First-principles data

At the r2SCAN level, CoTe (cobalt(II) telluride) in No. 129 shows a largest atomic moment of 1.64 μB, a magnetisation of 0.00 T, a size of the spin polarisation at Fermi level of 0.00 % and a lead of parallel spins over the best other order of -22 meV per magnetic atom.

According to DD-r2SCANH with spin-orbit coupling, delafossite copper tantalum nitride has a calculated band gap of 1.1 eV. Experiment gives it an optical gap of 1.5 eV (powder, diffuse reflectance).

According to r2SCAN, TlMgBO3 in No. 198 has a net magnetic moment of 0.0 μB per atom.

At the r2SCAN level, the (001) LuAu2ScSe2S2 surface in No. 26 shows a surface energy of 0.4 J/m².

At the r2SCAN+rVV10 level, the (0001) surface of MoBSe3 in P-3m1 shows a surface energy of 0.2 J/m².

At the r2SCAN level, the (211) Ta2VB2 surface in No. 127 shows a work function of 4.1 eV.

At the Meep, on r2SCAN level, W4Fe5B6 in No. 127 (gap: HSE06) shows a mask's difference in best focus between two pitches of 5.5 nm and a contrast of the mask's dense lines of 95.6 %.

According to r2SCAN, MgAl in No. 187 has a density of 2.25 g/cm³, a cohesive energy of 2.59 eV/atom and a states at Fermi level of 0.418 per eV per atom.

According to Boltzmann equation in r2SCAN+rVV10, MgBr2 in P-3m1 (temperature: 300) has a mean lattice thermal conductivity at 300 K by the Boltzmann equation in r2SCAN of 4.46 W/(m K), a lattice thermal conductivity in its worst direction at 300 K by the Boltzmann equation in r2SCAN of 0.95 W/(m K), a ratio of the lattice thermal conductivity in r2SCAN with dispersion forces at 300 K in the best direction to that in the worst of 6.6, a mean width of the phonons, as a share of their frequency, in r2SCAN with dispersion forces at 300 K of 4.2 % and a share of the lattice thermal conductivity that is tunnelling between modes at 300 K by the Boltzmann equation in r2SCAN of 2.00 %.

According to r2SCAN+rVV10, K5Na2Sr2Te3 in No. 164 has a formation energy of -0.9 eV per atom.

According to r2SCAN, SmRh3O6 in No. 12 has a formation energy of -1.6 eV per atom.

At the HSE06 with spin-orbit coupling where it matters, at 300 K level, ordered Hf0.5Zr0.5SeS2 in No. 6 (carriers: electrons) shows a density-of-states mass of the electrons in HSE06 of 1.48 mₑ.

According to r2SCAN, KSnSb in P63mc (temperature: 300) has a lattice thermal conductivity along c at 300 K by the Boltzmann equation in r2SCAN of 1.38 W/(m K).

According to r2SCAN, Mg2PbN in No. 166 has a resistivity at 300 K of 27 μΩ cm.

At the r2SCAN, from the optical spectrum level, C14 MgZn2 shows a plasma energy of the free electrons of 5.34 eV.

At the PBEsol level, ScZr2N3 in No. 186 shows a net magnetic moment of 0.0 μB per atom.